Computed values

- Ag1 Br2 In1 in R3m, No. 160: PBEsol mass per unit volume 4.503 g/cm³, average nearest-neighbor distance 2.755 Å, lattice parameter a 4.358 Å, lattice constant c 25.73 Å, ⟨d⟩ from the In site to its 4 NNs 3.121 Å
- Hg2 Se1 Te4 Zn3 in Imm2, No. 44, (001) in-plane biaxial strain of +3%: Stillinger-Weber (force field) E_strain 10.02 meV per atom, average in-plane stress (tensile positive) 1.854 GPa
- Bi1 Cu1 Se2 in P3m1, No. 156: PET-OMat-S (machine-learned potential) (remark: doubtful: it includes the strain energy of another functional's geometry) E_f -0.10 eV atom⁻¹; vs observed: Bi1 Cu1 Se2 (phase not stated): formation enthalpy = -105.9 kJ/mol (298 K, EMF)
- In2GeSiO7 in Cm, +1.2% biaxial strain in the (001) plane: PBEsol E_strain 1.565 meV per atom, average in-plane stress (tensile positive) 1.907 GPa
- PtGeSeTe in P4/mmm: PBEsol E_f -0.14 eV atom⁻¹
- C1 Ge5 in I-4m2, No. 119: PBEsol atomic volume 18.8 Å^3/atom
- Ba2 O6 Ti1 Zr1 in P4/mmm, No. 123, (001) in-plane biaxial strain of -3%: LAK theoretical min. direct gap 2.619 eV
- calcite-type indium orthoborate: LDA compression modulus 178 GPa; vs observed: bulk modulus = 158 GPa (synchrotron powder XRD in a diamond anvil cell at room temperature)
- VMoSeTe3 in P3m1: LDA theoretical energy band gap 0.00 eV
- HfZrTi2Re8 in P3m1: PBE mass per unit volume 15.18 g/cm³, average nearest-neighbor distance 2.716 Å, lattice parameter a 5.240 Å, lattice constant c 8.538 Å, mean radius of the first coordination shell around the rhenium site 2.817 Å
- Br1 Cl1 Na2 in R-3m, No. 166: PBEsol+D3(BJ) E_f -1.89 eV atom⁻¹
- Cd4 S1 Se2 Te1 in Pm, No. 6, -0.75% strain applied along the [010] axis: PBE (remark: doubtful: the gap is so narrow that the bands may be inverted) conduction-band effective mass 0.05 m_0
- Mo1 Se1 Te1, freestanding sheet, biaxially strained in plane by +4.8%: PBEsol theoretical min. direct gap 0.999 eV
- HfMoCN in P3m1: PW91 density of electronic states g(E) within roughly 0.2 eV on either side of the Fermi level 0.358 states/eV per atom, average vF 3.541 10⁵ m/s
- Hf1 Ir1 O8 Ru2 in Pmmm, No. 47, (100) in-plane biaxial strain of +3%: PBE atomic volume 11.8 Å^3/atom
- Cd1 F1 Mg1 N1 in P3m1, No. 156, at p = 3 GPa: PBEsol volumetric strain -3.457 %
- GeSi6C6Sn in R3m: LDA density of electronic states g(E) within roughly 0.4 eV on either side of the Fermi level 0.127 states/eV per atom
- Sn2WMoSe8 in Imm2, +2.4% uniaxial strain along [001], other dimensions held: rev-vdW-DF2 density of electronic states g(E) within roughly 0.4 eV on either side of the Fermi level 0.304 states/eV per atom, E_strain 4.183 meV per atom, σ (uniaxial, tension positive) 2.551 GPa
- H8 Hf1 Ti1 V4 in I-4, No. 82, at p = 16 GPa: LAK density of electronic states g(E) within roughly 0.4 eV on either side of the Fermi level 0.411 states/eV per atom
- β-molybdenum digermanide, shear strain of +3.6% between the [100] and [001] directions: PET-OMat-S (machine-learned potential) E_strain 7.778 meV per atom, shear stress component 4.478 GPa
- Ba4 Fe1 Ni1 O8 in Pc, No. 7, (001) in-plane biaxial strain of +1.5%: PBE magnetic moment 0.42 μB/atom
- Cu2 Zn1 in I4/mmm, No. 139, under biaxial strain of +2% in the (001) plane, other dimensions fixed: revPBE theoretical energy band gap 0.00 eV
- Ge2 La1 Pd2 in I4/mmm, No. 139: WC density of electronic states g(E) within roughly 0.2 eV on either side of the Fermi level 0.568 states/eV per atom
- RbNaH2O2 in Pm: PBE+D3 E_f -1.40 eV atom⁻¹